L12 tantalum trialuminide / LAK / density of states within about 0.4 eV of the Fermi energy 0.487 states/eV per atom
SrSbBr (Fdd2), (100) surface, 3.7 Å film / PBEsol (remark: doubtful: the cells may differ in a second way, such as a distortion that only some of them made, so their differences needn't come from the stated change) / ⟨d_NN⟩ 2.926 Å / distance between the top and bottom atomic planes of the slab 3.590 Å / closest atom–atom distance 2.828 Å
thortveitite-type indium disilicate, neutral vacant silicon site, 33 atoms per supercell, pure elements as reference / PBEsol (remark: doubtful: it includes the strain energy of another functional's geometry) / energy of formation 15.6 eV
Ga4PAsSb2(010) surface (Cm), 6.2 Å thick film / RPBE / calculated minimum direct band gap 0.430 eV
Pt3PdSi4 (Pm), gallium substitutional on silicon (site 3 of 4), 1 out of 16 / PBE / density of states within about 0.4 eV of the Fermi energy 0.246 states/eV per atom
ordered Cd0.5Zn0.5Cl2 (C2/m), sheet, 1-layer / PBEsol+D3(BJ) / ionisation energy 7.7 eV
alpha-tungsten disilicide, neutral antisite silicon on the tungsten sublattice, 27-atom host supercell / r2SCAN / density of states within about 0.4 eV of the Fermi energy 0.198 states/eV per atom
CaAu2Cd(110) surface (Fm-3m), 4.9 Å thick film / r2SCAN (remark: doubtful) / density of states within about 0.2 eV of the Fermi energy 0.340 states/eV per atom
PtPdSi (P31m), neutral vacant palladium site, 27-atom host supercell / PBE / density of states within about 0.4 eV of the Fermi energy 0.217 states/eV per atom
Rb3KH2F2 (I4/mmm), neutral vacant rubidium site (next to 4 F and 2 H), 32-atom host supercell / r2SCAN / average outward displacement of the defect's nearest neighbors 0.162 Å / largest displacement magnitude among host-lattice atoms 0.239 Å
ilmenite-type lithium niobate(11-20) surface (R-3), 5.2 Å thick film / PBEsol / electron affinity (EA) 3.5 eV [observed: LiNbO3 (R3c): electron affinity 1.5 eV]
orthorhombic strontium zirconate(001) surface (Pnma), 11.5 Å thick film / PBEsol / ionisation energy 5.8 eV
3C-silicon carbide, indium substitutional on silicon, 1 out of 27 / r2SCAN / calculated largest gap near E_F 1.355 eV / calculated HOMO-LUMO energy gap ΔE_HL 0.000 eV [observed: undoped SiC (3C, F-43m): band gap 2.39 eV (298 K)]
HfGeSi2O8 (C2), neutral vacant silicon site (site 1 of 2), 24-atom host supercell / BLYP / net spin magnetic moment per cell 4 μB / largest single-site spin moment (m_max) 0.693 μB
ZrS2 (zirconium disulfide), neutral vacant zirconium site in a sheet, -0.75% in-plane biaxial strain, 36-atom supercell / HSE06 / calculated largest gap near E_F 0.817 eV / net spin magnetic moment per cell 4 μB / largest single-site spin moment (m_max) 0.368 μB
SnSi2Ge3 (I-4m2), neutral antisite tin on the germanium sublattice (next to 2 Si and 2 Sn), referenced to the elemental phases, 54 atoms per supercell, biaxial ε_∥ = +1% in (001) / PET-MAD-S 1.6 (machine-learned potential) / energy of formation 0.4 eV
Na3Cl2I (P-3m1) / PBE / wavenumber of the lowest-lying optical phonon at the Brillouin zone centre (negative if imaginary) 55.66 cm⁻¹ / average ε_∞ 2.836 / long-wavelength refractive index n_∞ averaged over polarisation directions 1.684 / optical anisotropy Δn (n_e − n_o) -0.033
NbTi3O8 (Cmmm), neutral vacant oxygen site (site 2 of 3), 24-atom host supercell / PBEsol / density of states within about 0.4 eV of the Fermi energy 0.489 states/eV per atom
MoSSe (P3m1), neutral vacant selenium site (site 3 of 4), 36 atoms per supercell, pure elements as reference / LDA (remark: doubtful: it includes the strain energy of another functional's geometry) / energy of formation 2.8 eV
TiNbO4 (Imm2) / MACE-MPA-0 (machine-learned potential) / volume per atom 19 Å³/atom
TiCu (P-6m2) / MACE-MPA-0 (machine-learned potential) / volume per atom 15 Å³/atom [observed: TiCu (P4/mmm): volume 14.08 Å³/atom (diffraction)]
Ga2NAs (P3m1), oxygen substitutional on arsenic (site 1 of 2), 1 out of 8 / PBE / lattice parameter a 3.506 Å / c lattice constant 12.38 Å / ⟨d_NN⟩ (dopant site, 4-fold coordination) 2.076 Å / relative change in mean atomic volume -5.257 %
ordered WSi1.5Ge0.5(010) surface (Amm2), 9.1 Å thick film / r2SCAN+rVV10 (remark: doubtful: it includes the strain energy of another functional's geometry) / surface energy σ 2.5 J/m²
KLaTi2O6 (P4/mmm), Ba substituting for K, 1 in 4 / LDA / calculated largest gap near E_F 1.986 eV / calculated HOMO-LUMO energy gap ΔE_HL 0.000 eV
PdNiSi2 (Pmn21) / RPBE (remark: doubtful: it includes the strain energy of another functional's geometry) / formation energy per atom -0.4 eV atom⁻¹
Ni2PdSb4 (C2/m) / PBEsol / density of states within about 0.2 eV of the Fermi energy 0.511 states/eV per atom
TaMo3S6Se2 (Pm), arsenic substitutional on sulfur (site 1 of 6), with 8.33% arsenic / GFN1-xTB (tight binding) / density of states within about 0.4 eV of the Fermi energy 0.313 states/eV per atom
TaVC2(110) surface (P4/mmm), 8.6 Å thick film / PBEsol / density of states within about 0.2 eV of the Fermi energy 0.545 states/eV per atom
Pt3Sn (R-3m) / revPBE / density of states within about 0.4 eV of the Fermi energy 0.307 states/eV per atom
anatase titanium dioxide(110) surface (I41/amd), 6.6 Å thick film / r2SCAN+rVV10 / electron affinity (EA) 4.1 eV [observed: TiO2 (anatase, I41/amd): electron affinity 3.9 eV]
InTaS2Se2 (P21/c), (001) surface, 12.7 Å film / PBEsol / electron affinity (EA) 5.6 eV
InGaAlAs3(11-20) surface (P3m1), 8.3 Å thick film / r2SCAN / surface energy σ 0.6 J/m²